Formula & Space group & experimental value & Functional & Remark & Calculated VBM–CBM gap [eV] \\
\hline
rhombohedral CuNbN2 & R-3m & optical gap = 1.3 eV (optical absorption onset) & r2SCAN & - & 0.5 \\
Cu3TaTe2S2 & Cmm2 & - & r2SCAN & - & 1.4 \\
CuGa5O8 & F-43m & - & r2SCAN & - & 0.0 \\
NaBa2ReO6 & Fm-3m & - & r2SCAN & - & 2.4 \\
rhombohedral ScI3 (scandium iodide) & R-3 & - & r2SCAN+rVV10 & - & 2.3 \\
monoclinic Sr2InMoO6 & P2_1/c & - & r2SCAN+U & - & 1.2 \\
hexagonal AlSe (aluminum monoselenide) & P6_3/mmc & - & r2SCAN+rVV10 & - & 1.4 \\
orthorhombic Gd4Mo4O11 & Pbam & - & r2SCAN+U & - & 1.5 \\
rhombohedral Bi2GeSe4 & R3m & - & r2SCAN+rVV10 & - & 0.3 \\
Ruddlesden-Popper SrGd2Al2O7 & - & - & r2SCAN & - & 4.0 \\
orthorhombic LuCoC2 & Amm2 & band gap = 0 eV (a metal, no gap) & r2SCAN & - & 0.0 \\
tetragonal BaPrMn2O5 & P4/mmm & - & r2SCAN & 4f levels left out & 0.0 \\
orthorhombic AgNO2 (silver nitrite) & Imm2 & - & r2SCAN+rVV10 & - & 1.4 \\
monoclinic Ca5Si2N6 & C2/c & - & r2SCAN & - & 2.7 \\
orthorhombic HgZn2S3 & Fdd2 & - & r2SCAN & - & 1.5 \\
NaCl-type neptunium arsenide & - & - & r2SCAN & - & 0.0 \\
hexagonal CaRh3B2 & P6/mmm & - & r2SCAN & - & 0.0 \\
MnSn(BO3)2 & R-3 & - & r2SCAN+U & - & 3.1 \\
KNaNdTaO5 & P4/nmm & - & r2SCAN & 4f levels left out & 3.9 \\
T′-phase neodymium cuprate & - & - & r2SCAN & 4f levels left out & 0.3 \\
tetragonal Cu2GaAlTe4 & I-42m & Cu2GaAlTe4 (alloy, I-42d): band gap = 1.65 eV (film, optical absorption) & r2SCAN+rVV10 & - & 0.5 \\
tetragonal MgHgS2 & P-4m2 & - & r2SCAN & - & 1.5 \\
rhombohedral Sr6InCr(BO3)6 & R-3 & - & r2SCAN+U & - & 3.9 \\
trigonal ZrCu2P2 & P-3m1 & - & r2SCAN & - & 0.0 \\
kesterite Ag2ZnGeS4 & - & Ag2ZnGeS4 (phase not stated): band gap = 2.5 eV (powder) & r2SCAN & - & 1.4 \\
tetragonal ZnCr5S8 & I-4m2 & - & r2SCAN & - & 0.1 \\
cubic Ba2SmOsO6 & Fm-3m & - & r2SCAN & 4f levels left out & 0.7 \\
orthorhombic Ca2IrPdZn & Imm2 & - & r2SCAN & - & 0.0 \\
rhombohedral Li5NCl2 & R-3m & - & r2SCAN & - & 2.6 \\
cubic RbCd13 & Fm-3c & - & r2SCAN & - & 0.0 \\
rhombohedral Sc3InS6 & R3 & - & r2SCAN & - & 1.8 \\
trigonal Mg2Ga2Se2S3 & P-3m1 & - & r2SCAN+rVV10 & - & 2.0 \\